Simulation summary

- monoclinic NaOH, (010)-plane biaxial strain: +2.25%, cell clamped out of plane: HSE06@PBE calculated smallest direct gap 4.657 eV
- Sc3AlB2N6 (space group Cm): GGA-PBE calculated smallest direct gap 1.647 eV
- SnSi7 (space group P3m1): GFN1-xTB (tight binding) (remark: doubtful: the gap is so narrow that the bands may be crossed or inverted) calculated smallest direct gap 0.393 eV
- KH (space group Fm-3m): GW (G0W0 from PBE) calculated smallest direct gap 6.096 eV
- cubic WCaSr2O6, P = 6 GPa: HSE06@PBE calculated smallest direct gap 4.798 eV; vs expt.: WCaSr2O6 (double perovskite, P21/c) at ambient pressure: band gap 3.51 eV (powder, optical gap quoted from earlier work)
- Sr2SeCl2 (space group Ibam): GGA-PBE calculated smallest direct gap 2.839 eV
- ScLaO3 (space group I4/mcm): GGA-PBEsol calculated smallest direct gap 3.214 eV; vs expt.: ScLaO3 (Pnma): band gap 6.0 eV (onset of optical conductivity)
- HfO2 (space group P42/nmc): PBE0@PBE calculated smallest direct gap 7.300 eV; vs expt.: HfO2 (phase not stated): smallest direct gap 5.9 eV
- TiO2 (space group Fd-3m): HSEsol calculated smallest direct gap 4.824 eV; vs expt.: TiO2 (anatase, I41/amd): smallest direct gap 3.5 eV
- Ga2In3PAs4 (space group Imm2), +4.5% [001]/[010] shear strain: SCAN (remark: doubtful: the gap is so narrow that the bands may be crossed or inverted) calculated smallest direct gap 0.053 eV
- rock-salt SrSe, (001)-plane biaxial strain: +3%, cell clamped out of plane: GLLB-SC calculated smallest direct gap 5.012 eV; vs expt.: unstrained SrSe (Fm-3m): smallest direct gap 4.47 eV (single crystal, optical spectra)
- Ga4TeSeS2 (space group P3m1), (0001)-plane biaxial strain: -3%, cell clamped out of plane: PBEsol+D3(BJ) (remark: doubtful: the gap is so narrow that the bands may be crossed or inverted) calculated smallest direct gap 0.269 eV
- WMgSr2O6 (space group I4/m), biaxially strained by +1% in the (001) plane: HSE06@PBE calculated smallest direct gap 4.788 eV; vs expt.: unstrained WMgSr2O6 (I4/m): optical gap 3.6 eV (onset of absorption, approximate)
- TiAl2Ba3O8 (space group Cm): GGA-PBE calculated smallest direct gap 2.372 eV
- C (space group Fd-3m), at 3 GPa: GW (G0W0 from PBE) calculated smallest direct gap 7.376 eV; vs expt.: C (diamond, Fd-3m) at ambient pressure: smallest direct gap 7.4 eV (298 K)
- chalcopyrite InAgTe2: HSE06@PBE calculated smallest direct gap 0.855 eV; vs expt.: smallest direct gap 1.12 eV (300 K, absorption)
- AsTaO4 (space group Cmcm): LDA+U calculated smallest direct gap 1.708 eV
- AlGa2BAs4 (space group Pm), uniaxially strained by -0.75% along [100]: GGA-PBE calculated smallest direct gap 0.620 eV
- La2S2Te (space group I4/mmm), P = 4 GPa: HSE06@PBE calculated smallest direct gap 1.804 eV
- LiCs2SbI6 (space group Fm-3m), P = 1.5 GPa: HSE calculated smallest direct gap 2.768 eV
- NaSb (space group P2_1/c), (100)-plane biaxial strain: -2.4%, cell clamped out of plane: RPBE calculated smallest direct gap 0.616 eV; vs expt.: unstrained NaSb (P21/c): band gap 0.82 eV
- InAlSb2 (space group R3m): GGA-PBE calculated smallest direct gap 0.183 eV
- GaYN2 (space group P3m1), lattice fixed to that of InGaN2: HSEsol calculated smallest direct gap 2.934 eV
- 4H-GeC, (0001)-plane biaxial strain: +2%, cell clamped out of plane: HSE calculated smallest direct gap 3.748 eV